Computed values

Experiment gives PtCd0.5Zn0.5 (P4/mmm) a volume of 15.22 Å³/atom (diffraction). ordered PtCd0.5Zn0.5 (P4/mmm) was studied in DFT (PBEsol), where its volume equals 15.3 Å^3/atom.